Within PET-OMat-S (machine-learned potential), Pb₂GeBeTe₄ (Cmmm) is found to have an isotropic shear modulus μ (Hill approximation) of 15.45 GPa, an aggregate Young's modulus Y (VRH) of 39.91 GPa, a ν_VRH of 0.291, a polycrystalline P-wave velocity of 2.808 km/s, an aggregate shear-wave velocity V_S of 1.523 km/s and a Debye characteristic temperature from elastic data of 160.4 K.
ScTa₃O₉ (Pnma) was studied in PBEsol, where its aggregate shear-wave velocity V_S equals 3.187 km/s and its Debye characteristic temperature from elastic data equals 473.4 K.
CoZn₃ (I4/mmm) was studied in LDA, where its volume equals 11.8 Å^3/atom.
Heusler TiCo₂Sn ((110)-plane biaxial strain: -1.5%) was studied in LDA, where its calculated band gap equals 0.00 eV.
Ag₃AsO₄ (P4̄3n) ((001)-plane biaxial strain: -3%) was studied in HSE06 (remark: doubtful), where its calculated lowest direct bandgap equals 1.208 eV. As measured, unstrained Ag3AsO4 (P-43n) has a band gap of 1.6 eV (powder).
Within AM05, CuAg3Hg2Si2S8 (P1) (at 1.5 GPa) is found to have a direction-averaged hole mass m_h (harmonic mean) of 0.722 m_0.
rhombohedral CuScO₂ was studied in r²SCAN+D3(BJ), where its formation energy from the elements equals -2.61 eV per atom.
Within LDA, PdPt2NiGe2 (P3m1) (-1.5% uniaxial strain along [1-100]) is found to have a density of electronic states g(E) within roughly 0.2 eV on either side of the Fermi level of 0.371 states/eV per atom.
Within PBEsol, In₄AlP₄Sb (Imm2) (remark: doubtful: the gap is so narrow that the bands may be inverted) is found to have an electron effective mass m* of 0.05 m_0.
Within PBEsol, Ta₅WMo₆ (Immm) is found to have a formation energy from the elements of -0.18 eV per atom.
Within SCAN+rVV10, TiSnPtS₆ (P3̄1c) is found to have a formation energy from the elements of -0.82 eV per atom.
WPBi (I4/mmm) was studied in rev-vdW-DF2, where its calculated band gap equals 0.00 eV.
Within rev-vdW-DF2, NbSn2PtS8 (P2/m) is found to have a formation energy from the elements of -0.60 eV per atom.
Within PBEsol, MnNi5Zn6 (Immm) is found to have a formation energy from the elements of -0.20 eV per atom.
Within HSE06, Al4PAsSb2 (Cm) (+3% uniaxial strain along [001]) is found to have a calculated lowest direct bandgap of 1.615 eV, a direction-averaged hole mass m_h (harmonic mean) of 0.241 m_0, an E_strain of 7.081 meV/atom and a uniaxial tensile stress (negative in compression) of 3.073 GPa.
Ag₂AuSb₄ (C2/m) was studied in PBEsol, where its frequency of the lowest Γ-point optical mode (negative values denote imaginary frequencies) equals 35.62 cm-1.